Crystal & Space group & Functional & Volume [Å3/atom] & experiment \\
\hline
ScNiGaN & P4/nmm & r²SCAN & 12.9 & - \\
In$_3$Cu$_3$SiSe$_8$ & No. 81 & r²SCAN+rVV10 & 24.3 & - \\
intermetallic Y$_3$Rh$_2$PdIn$_3$ & No. 189 & r²SCAN & 21.3 & - \\
intermetallic La$_3$YCu$_2$ & No. 26 & r²SCAN & 27.4 & - \\
intermetallic NbVCr & No. 74 & r²SCAN & 14.4 & - \\
SrNi2Sb2 & P4/nmm & r²SCAN & 20.6 & - \\
Na(O2)F2 & P-1 & r²SCAN+rVV10 & 12.3 & - \\
lithium silver titanium selenide LiAg$_3$TiSe$_4$ & No. 215 & r²SCAN+rVV10 & 24.9 & - \\
Mg4Rh3Pt & I4/mmm & r²SCAN & 14.9 & - \\
intermetallic CaMg$_4$Zn$_2$ & No. 166 & r²SCAN & 22.3 & - \\
CsLiSO$_4$ (cesium lithium sulfate) & No. 62 & r²SCAN & 16.1 & volume 16.19 Å³/atom (diffraction) \\
orthorhombic Nd2USe5 (neodymium uranium selenide) & No. 62 & r²SCAN+rVV10 & 25.6 & - \\
K3TlTh2Se6 & C2/m & r²SCAN+rVV10 & 31.9 & - \\
cobalt silicide CoSi$_{64}$ & No. 166 & r²SCAN & 19.9 & - \\
MnFe$_2$(PO$_4$)$_2$·2H$_2$O & No. 2 & r²SCAN+U & 9.3 & - \\
intermetallic Y$_5$ZrIn$_6$ & No. 12 & r²SCAN & 25.6 & - \\